orthorhombic ZnMgHg2Se2Te2 (Pmm2, No. 25), 1 + 1 superlattice
functional: AM05
theoretical VBM–CBM gap: 0.00 eV

GaInTe2, two-dimensional crystal, two layers, parallel, Te over Te
functional: PBEsol+D4
remark: doubtful
IP: 5.03 eV

tetragonal Zn2SSe (P-4m2, No. 115)
functional: LAK
remark: doubtful: it includes the strain energy of another functional's geometry
heat of formation: -0.99 eV per atom

zinc blende AlP
functional: PBE
theoretical VBM–CBM gap: 1.59 eV
measured: band gap 2.45 eV (300 K, indirect absorption edge)

monoclinic VTa2TiC2 (Pm, No. 6)
functional: r2SCAN
lattice parameter along the a axis: 4.838 Å
cell length b: 3.072 Å
lattice parameter c: 5.202 Å
D_calc: 10.45 g/cm3
mean nearest-neighbor separation: 2.098 Å
β (conventional cell): 94.69 deg

cubic WV (Pm-3m, No. 221), 1 + 1 superlattice
functional: PBE
V/N: 14.6 Å³/atom

HfZrBr3Cl3 (P-62m), 2 + 2 superlattice
functional: PBE+D3(BJ)
D_calc: 4.522 g/cm3
mean nearest-neighbor separation: 2.580 Å
lattice parameter along the a axis: 6.569 Å
lattice parameter c: 12.10 Å
mean bond length at the Zr site for 8-fold coordination: 2.721 Å
mean bond length at the Hf site for 8-fold coordination: 2.704 Å

trigonal Ni2PtPdCo2 (P3m1, No. 156), 1 + 1 superlattice
functional: PET-OMat-S (machine-learned potential)
c44: 73.82 GPa

MoSSe, two-dimensional crystal, two layers, parallel, S over Mo
functional: vdW-DF-C09
adhesion energy between the two layers: 0.509 J/m2

WSiGe (Cmme), 2 + 2 superlattice
functional: PET-MAD-S 1.6 (machine-learned potential)
K0: 189 GPa

WSeTe, two-dimensional crystal, two layers, parallel, Te over a hollow
functional: PBE+D3(BJ)
lattice parameter along the a axis: 3.388 Å
mean nearest-neighbor separation: 2.603 Å
thickness t measured between outermost atomic centres: 10.13 Å
distance between the centres of the two layers: 6.622 Å

monoclinic ZrHfGeSiO8 (P2, No. 3), 2 + 2 superlattice
functional: PBE
heat of formation: -2.83 eV per atom

orthorhombic Nb2KRbO6 (Pma2, No. 28), 2 + 2 superlattice
functional: PBE
mean bond length at the Rb site for 12-fold coordination: 3.228 Å

trigonal InAlCu2Co2 (P3m1, No. 156), 1 + 1 superlattice
functional: PBE
magnetic moment: 0.44 μB per atom

TaS2, two-dimensional crystal, two layers, turned 180°, S over S
functional: PBE+D3(BJ)
work function: 5.92 eV

monoclinic LiNaAs2Se4 (Cm, No. 8), 2 + 2 superlattice
functional: PET-OMAD-S (machine-learned potential)
V/N: 22.4 Å³/atom

TaNbS2Te2 (P3m1)
functional: r²SCAN+D3(BJ)
V/N: 23.3 Å³/atom

Cd2Hg2S3Se (Pmm2), 2 + 2 superlattice
functional: PET-OMat-S (machine-learned potential)
polycrystalline shear modulus in the Voigt-Reuss-Hill approximation: 16.44 GPa
VRH Young's modulus: 44.34 GPa

Zn4TeSSe2 (P3m1), 1 + 1 superlattice
functional: r²SCAN+D3(BJ)
directional harmonic mean hole mass ⟨1/mh*⟩⁻¹: 0.316 m_e

tetragonal LiRbS (P4/nmm, No. 129)
functional: r2SCAN
heat of formation: -1.41 eV per atom

monoclinic GaInSeS (P2_1, No. 4), 2 + 2 superlattice
functional: PBE
remark: doubtful: the k-points may have missed a band edge, or a crossing of bands
effective mass of electrons: 0.27 m_e

orthorhombic AlYGe (Cmcm, No. 63)
functional: PET-OMAD-S (machine-learned potential)
V/N: 19.8 Å³/atom
measured: volume 20.31 Å³/atom (diffraction)

fcc Co
functional: r2SCAN
mean density of states in a window of roughly ±0.4 eV centred on EF: 0.727 states/eV per atom
spin polarisation in the vicinity of the Fermi level: -65.29 %
maximum local spin moment: 1.907 μB
measured: Co (cubic close-packed (fcc), nanocrystalline, Fm-3m): ordered moment 1.8 μB (film, 21.6 nm, for Co, 300 K, SQUID magnetometry)

tetragonal NiPtCoFe (P4/mmm, No. 123)
functional: PBE
heat of formation: -0.11 eV per atom

trigonal Nb2TiTaC2 (P3m1, No. 156), 1 + 1 superlattice
functional: PET-OMat-S (machine-learned potential)
polycrystalline shear modulus in the Voigt-Reuss-Hill approximation: 79.64 GPa
VRH Young's modulus: 210.2 GPa
c11: 374.1 GPa
c12: 103.3 GPa
c13: 105.4 GPa
c33: 370.8 GPa

trigonal NiCoTe4 (P-3m1, No. 164), 2 + 2 superlattice
functional: AM05
heat of formation: -0.11 eV per atom

BP, two-dimensional crystal, two layers, turned 180°, B over B
functional: LDA
IP: 5.42 eV

SnSb2Te4, two-dimensional crystal, two layers, parallel, Te over Sb
functional: LDA
IP: 4.98 eV

HfSTe, sheet
functional: PBE
mean density of states in a window of roughly ±0.2 eV centred on EF: 0.158 states/eV per atom

Li3PSe4 (I-42m)
functional: PET-OMAD-S (machine-learned potential)
V/N: 22.4 Å³/atom

Cu4O2SeS (P21), 2 + 2 superlattice
functional: RPBE
remark: doubtful: it includes the strain energy of another functional's geometry
heat of formation: -0.16 eV per atom

Mg3In3Ge2 (Pm)
functional: PBE
mean bond length at the Ge site for 9-fold coordination: 2.969 Å